DFT results

strontium peroxide (Cmcm), biaxial ε_∥ = -1%, (001) plane / r2SCAN+D3(BJ) / average volume per atom: 17 Å³ per atom; vs lab value: unstrained SrO2 (I4/mmm): volume = 13.76 Å³/atom (diffraction)
ordered Ga0.875Al0.125Te (P3m1) / r2SCAN+D3(BJ) / lowest zone-center optical phonon frequency (negative if imaginary): 11.39 cm-1
ordered Al0.75Ga0.25Se2 (P1) / HSE06+D3(BJ) / harmonic average of the effective mass of holes over crystal directions: 1.603 m_e / polycrystalline shear modulus in the Voigt-Reuss-Hill approximation: 15.90 GPa / E_VRH: 39.58 GPa / maximum zone-centre vibrational frequency of the computational cell: 462.1 cm-1 / energy relative to the composition-weighted average of GaSe2 and AlSe2 in their P-1 forms: 0.871 meV per atom / ν_VRH: 0.245
ordered InAl0.5Ga0.5BP3 (P1) / PET-OMat-S (machine-learned potential) / lowest zone-center optical phonon frequency (negative if imaginary): 76.43 cm-1
Cs2Cd2SnTe4 (C2/m) / GGA-PBEsol / transverse wave speed c_T in a polycrystalline solid: 1.478 km s⁻¹ / θ_D from the mean sound velocity: 147.0 K
TaAl (P63/mmc) / r2SCAN meta-GGA / unit-cell parameter a: 2.923 Å / unit-cell edge length c: 9.216 Å / ρ: 10.13 g/cm³ / average nearest-neighbor distance ⟨d_NN⟩: 2.856 Å
Hf4In2CO (P-3m1) / GGA-PBEsol / average volume per atom: 17 Å³ per atom
Li2RuZnC6N6 (Fm-3m) / HSE06 hybrid DFT / ρ: 1.883 g/cm³ / average nearest-neighbor distance ⟨d_NN⟩: 1.605 Å / unit-cell parameter a: 10.59 Å / average Li-site bond length (24 nearest neighbors): 3.789 Å